DFT results

When Al2SbAs in P-6m2 ((3,3) superlattice) is calculated with PBEsol, the calculated bandgap is 0.00 eV. When Au3Mg in Pmmn is calculated with HSE06, the calculated bandgap is 0.00 eV. We ran r2SCAN on CaBi2O4 in C2/m and found that its calculated bandgap is 2.10 eV. We ran HSE06 on InAgSe2 in R-3m (remark: doubtful) and found that its calculated bandgap is 0.26 eV. When InAgSe2 (I-42d) is measured, the band gap is 1.2 eV (powder, optical band gap). We ran HSE06 on BaKSb in P63/mmc and found that its calculated bandgap is 0.83 eV. We ran LDA on AgTa3 in P4/mmm and found that its calculated bandgap is 0.00 eV. When AuCuS2F2 in P2/c ((2,2) superlattice) is calculated with r2SCAN+D3(BJ), the calculated bandgap is 0.00 eV. When Cu4TiGeS6 in Cm is calculated with PBEsol, the calculated bandgap is 0.17 eV. We ran r2SCAN+SOC on ZnAuSr in Pnma and found that its calculated bandgap is 0.00 eV. We ran HSE06 on AuPd in P-3m1 ((3,3) superlattice) and found that its calculated bandgap is 0.00 eV. We ran HISS on PbSnBa2O6 in P4/mmm ((1,1) superlattice) (remark: doubtful) and found that its calculated bandgap is 1.30 eV. When BiK2RbCs3As in P3m1 ((2,2) superlattice) is calculated with HSE12s, the calculated bandgap is 0.40 eV. When V2TaTiGe2 in P4mm is calculated with MS2, the calculated bandgap is 0.00 eV. We ran HSE06 on AgPtRh in P2/m ((1,1) superlattice) and found that its calculated bandgap is 0.00 eV. When Cu5Ti in Cmmm is calculated with r2SCAN, the calculated bandgap is 0.00 eV. We ran r2SCAN on PtV4 in R-3m and found that its calculated bandgap is 0.00 eV. When MoNbN2 in P63/mmc is calculated with HSE06, the calculated bandgap is 0.00 eV. When MgLaCu2 in P63/mmc is calculated with HISS, the calculated bandgap is 0.00 eV. We ran r2SCAN+rVV10 on NiCoZrHf in Amm2 and found that its calculated bandgap is 0.00 eV. We ran PBE0@PBE on PbSnSb2O4Cl2 in Amm2 and found that its calculated bandgap is 3.39 eV. When Co4Nb3Ta in I4mm is calculated with HISS, the calculated bandgap is 0.00 eV. We ran r2SCAN+rVV10 on CoFeZr4 in I422 and found that its calculated bandgap is 0.00 eV. We ran HSE12s on Rb2Pb2AsBi in P3m1 (remark: doubtful) and found that its calculated bandgap is 0.44 eV. When BiPt2CaSb in P21/m is calculated with r2SCAN, the calculated bandgap is 0.00 eV.